Simulation summary

* CsKS (R-3m, #166): GGA-PBEsol (remark: without LO-TO splitting) top zone-centre optical mode 180 cm^-1
* HgZnSeS (Cc, #9), -1.2% uniaxial strain along [010]: HSE (remark: without LO-TO splitting) top zone-centre optical mode 300 cm^-1
* silicon carbide (Cmmm, #65), +0.8% biaxial strain in the (001) plane: r2SCAN+D3(BJ) (remark: without LO-TO splitting) top zone-centre optical mode 1431 cm^-1; vs experiment: unstrained SiC (3-layer polytype, F-43m): highest zone-centre phonon 795 cm⁻¹ (Raman)
* AlSeCl7 (P1, #1), at 6 GPa: rVV10 (remark: without LO-TO splitting) top zone-centre optical mode 547 cm^-1
* KLaO2 (R-3m, #166), at 2.5 GPa: GGA-PBEsol (remark: without LO-TO splitting) top zone-centre optical mode 425 cm^-1
* Hg3STe2 (C2, #5): GGA-PBEsol (remark: without LO-TO splitting) top zone-centre optical mode 295 cm^-1
* Ca3MgPNI2 (Pm, #6): r²SCAN (remark: without LO-TO splitting) top zone-centre optical mode 447 cm^-1
* BaMgPd2 (R-3m, #166): HSE (remark: without LO-TO splitting) top zone-centre optical mode 260 cm^-1
* HfSeTe (P3m1, #156), +2% biaxial strain in the (0001) plane: r2SCAN+D3(BJ) (remark: without LO-TO splitting) top zone-centre optical mode 196 cm^-1
* RbLiAg2Te2 (P-3m1): vdW-DF3-opt2 (remark: without LO-TO splitting) top zone-centre optical mode 217 cm^-1
* Ga6AsP2Sb3 (C2/m, #12): r²SCAN (remark: without LO-TO splitting) top zone-centre optical mode 256 cm^-1
* MoNiSi2 (P4/nmm): PET-OMAD-S (machine-learned potential) (remark: without LO-TO splitting) top zone-centre optical mode 447 cm^-1
* Sr2LiO2Br (R-3m): SevenNet-l3i5 (machine-learned potential) (remark: without LO-TO splitting) top zone-centre optical mode 825 cm^-1
* SrMgAu2 (P4/mmm, #123): PET-OMat-S (machine-learned potential) (remark: without LO-TO splitting) top zone-centre optical mode 188 cm^-1
* NaBaLaCl6 (P3, #143), on the lattice of NaBaLaBr6: r²SCAN (remark: without LO-TO splitting) top zone-centre optical mode 195 cm^-1
* cadmium diarsenide (I4122, #98), at 3 GPa: PET-OMAD-S (machine-learned potential) (remark: without LO-TO splitting) top zone-centre optical mode 255 cm^-1
* Zr2S (P-3m1, #164): HSE (remark: without LO-TO splitting) top zone-centre optical mode 372 cm^-1
* Cu2InGaSe2Te2 (C2), +3% biaxial strain in the (001) plane, other dimensions held: GGA-PBEsol (remark: without LO-TO splitting) top zone-centre optical mode 193 cm^-1
* cadmium tin nitride (I-42d, #122), on the lattice of CdGeN2: PET-MAD-S 1.6 (machine-learned potential) (remark: without LO-TO splitting) top zone-centre optical mode 809 cm^-1
* NaAgGa2Te4 (I-4, #82): HSEsol (remark: without LO-TO splitting) top zone-centre optical mode 214 cm^-1
* RbLiSnCl6 (P312): r²SCAN (remark: without LO-TO splitting) top zone-centre optical mode 320 cm^-1
* SbF3 (Ama2), at 0.5 GPa: rVV10 (remark: without LO-TO splitting) top zone-centre optical mode 519 cm^-1
* SnGe3Si6 (R3m, #160), +1.2% biaxial strain in the (0001) plane: r²SCAN (remark: without LO-TO splitting) top zone-centre optical mode 478 cm^-1
* YCu3Sb2 (P-3m1, #164): PET-OMAD-S (machine-learned potential) (remark: without LO-TO splitting) top zone-centre optical mode 187 cm^-1
* Ag2HgSnS4 (I-42m, #121), +1% uniaxial strain along [001]: MACE-MPA-0 (machine-learned potential) (remark: without LO-TO splitting) top zone-centre optical mode 299 cm^-1
* MnNi7 (Fm-3m, #225): r²SCAN (remark: without LO-TO splitting) top zone-centre optical mode 320 cm^-1
* MoSi2-type Au2Al, +1.6% uniaxial strain along [110]: HSE (remark: doubtful: the k-mesh, or the interpolation on it, may be too coarse; without LO-TO splitting) top zone-centre optical mode 213 cm^-1
* La3Y3Bi3Te2Se (Cm, #8), at 2 GPa: GGA-PBEsol (remark: without LO-TO splitting) top zone-centre optical mode 173 cm^-1
* Ba4Y3LuO10 (Cm, #8), -3% biaxial strain in the (010) plane: r²SCAN (remark: without LO-TO splitting) top zone-centre optical mode 725 cm^-1
* Rb2GeF4Br2 (I4/mmm, #139): PET-MAD-S 1.6+D3(BJ) (machine-learned potential) (remark: without LO-TO splitting) top zone-centre optical mode 587 cm^-1
* RbLiGa2S4 (I-4, #82), +3% biaxial strain in the (100) plane, other dimensions held: PET-OMAD-S (machine-learned potential) (remark: without LO-TO splitting) top zone-centre optical mode 344 cm^-1
* TiNbGe2Si2 (C2): MACE-MPA-0 (machine-learned potential) (remark: without LO-TO splitting) top zone-centre optical mode 352 cm^-1